Simulation summary

At the GGA-PBEsol level, perovskite MgGeO₃(1 0 0) surface (10.3 Å thick) shows a mean distance to the closest neighbouring atom of 1.888 angstrom, a film thickness (nucleus to nucleus) of 9.784 angstrom and a minimum distance between any two atoms of 1.796 angstrom.
According to GGA-PBEsol, Ba substituting for La in rock-salt LaSb (space group Fm-3m) (1 in 16) has a length of lattice vector a of 6.481 angstrom, an average nearest-neighbor distance at the 6-coordinate dopant site of 3.336 angstrom and a relative change in mean atomic volume of 1.375 %.
At the r²SCAN level, a neutral iodine vacancy (11-fold site) in barium iodide BaI₂ (space group P31m, no. 157) (periodic cell with 27 atoms) shows a net magnetic moment of the simulation cell (spin only) of 1.002 μB and a largest local magnetic moment (spin contribution) of 0.017 μB.
At the Stillinger-Weber (force field) level, ordered Cd₀.₂₅Hg₀.₇₅Te (space group P4̄3m, no. 215) shows an incompressibility of 42 GPa.
According to LDA, Al₃As₂Sb(112̄0) surface (space group P3m1, no. 156) (8.3 Å thick) has a theoretical min. direct gap of 1.177 eV.
Experiment gives CdTe (F-43m) an ionisation energy of 5.78 eV. According to PW91, wurtzite CdTe(101̄0) surface (space group P6₃mc, no. 186) (7.9 Å thick) has a VBM depth below vacuum of 5.35 eV.
When GeO2 (P42/mnm) is measured, the band gap is 4.6 eV (rutile, single crystal, spectroscopic ellipsometry). At the r2SCAN0 level, rutile GeO2 (space group P42/mnm) shows a theoretical widest gap in the density of states around E_F of 4.930 eV and a theoretical E_LUMO − E_HOMO of 4.930 eV.
According to SevenNet-0+D3(BJ) (machine-learned potential), LaBiO₂I₂ (space group P4mm, no. 99) has a softest optical mode frequency at q = 0 (negative if unstable) of 50.76 1/cm.